The (010) face of AlGa$_3$As$_4$ (Cm) (10.2 Å thick film) was studied in GGA-PBE, where its ionization potential equals 5.2 eV.
Within GGA-PBE, Hf$_2$SiGeO$_8$ (Cm) is found to have a mean distance from Si to its 4 nearest neighbours of 1.640 Å and a mean distance from Ge to its 4 nearest neighbours of 1.760 Å.
The (110) face of IrLaP (I4$_1$md) (7.3 Å thick film) was studied in optB88-vdW, where its density of states within about 0.2 eV of the Fermi level equals 0.500 states/eV per atom.
Zn$_3$Cd$_2$MgO$_6$ (C2) was studied in GGA-PBE, where its volume equals 14 Å³ per atom.
Experimentally, bulk Bi2Te2Se (kawazulite, rhombohedral tetradymite-type, R-3m) has a band gap of 0.3 eV (single crystal, 295 K, infrared reflectance with Kramers-Kronig analysis). An isolated sheet of kawazulite (Bi$_2$Te$_2$Se) (1-layer slab) was studied in PBE+D3, where its calculated band gap equals 0.9 eV.
Experiment gives CoP (Pnma) a formation enthalpy of -125.5 kJ/mol, or -0.6504 eV/atom (rhomb, 298 K). Within GGA-PBEsol, CoP (Pnma) is found to have an energy of formation of -0.7 eV per atom.
Within GGA-PBEsol, the (100) face of RuSrBaO$_4$ (I4mm) (7.8 Å thick film) is found to have a work function of 2.9 eV.
A neutral germanium antisite on the lead site (Ge$_\text{Pb}$) (site 2 of 3) in Pb$_3$GeSi$_3$C$_5$ (P3m1) (36-site supercell, all Δμ = 0 relative to the elemental phases) was studied in GGA-PBEsol (remark: doubtful: it includes the strain energy of another functional's geometry), where its defect formation energy equals -2.1 eV.
A neutral C vacancy (site 3 of 3) in NaLiC2 (C2) (24-atom cell) was studied in rev-vdW-DF2, where its net spin moment of the cell equals 2 μB and its largest spin moment on one atom equals 0.740 μB.
The (11-20) surface of TaNbN2 (P-6m2) (8.9 Å film) was studied in r2SCAN+SOC, where its work function equals 4.0 eV.
Within PBE0, SnHfS$_4$ (P3m1) is found to have a calculated widest gap near the Fermi level of 2.594 eV and a calculated gap between filled and empty levels of 2.594 eV.
Sn$_3$MoO$_8$ (Cmmm) was studied in GGA-PBE, where its density of states within about 0.4 eV of the Fermi level equals 0.237 states/eV per atom, its spin polarisation near the Fermi level equals 45.30 % and its largest spin moment on one atom equals 1.315 μB.
Within r²SCAN, PdTeSe (P3m1) is found to have a density of states within about 0.4 eV of the Fermi level of 0.390 states/eV per atom.
Within Stillinger-Weber (force field), Zn$_4$SeS$_3$ (P$\bar{4}$3m) is found to have a longitudinal speed of sound in a polycrystal of 5.293 km/s, a transverse speed of sound in a polycrystal of 2.698 km/s and an elastic Debye temperature of 327.2 K.
Within GGA-PBE, a neutral missing gallium atom (v$_\text{Ga}$) in GaInPAs (R3m) (28 atoms per supercell) is found to have a mean outward shift of the defect site's first shell of neighbours of -0.209 Å and a largest shift of a host atom of 0.285 Å.
Within GGA-PBEsol, a neutral lanthanum antisite on the lithium site (La$_\text{Li}$) in In$_6$LaLi (P4/mmm) (32 atoms per supercell) is found to have a density of states within about 0.4 eV of the Fermi level of 0.487 states/eV per atom.